First-principles data

With MS-B86bl, we obtain for chalcopyrite copper aluminum selenide in I-42d, no. 122 a mean atomic volume of 22 A^3/atom. When it is measured, the volume is 21.54 Å³/atom (diffraction).
Calculations on intermetallic IrCu4Ag in P3m1, no. 156 (+2% strain applied along the [11-20] axis) with HSE yield a mean atomic volume of 14 A^3/atom.
Calculations on intermetallic UCoSn5 in P4/mmm, no. 123 with GGA-PBEsol yield a mean atomic volume of 22 A^3/atom.
Calculations on the zirconium tantalum platinum germanide ZrTa3Pt2Ge4 in Cm, no. 8 (+0.5% strain applied along the [001] axis) with PET-OMAD-S (machine-learned potential) yield a mean atomic volume of 17 A^3/atom.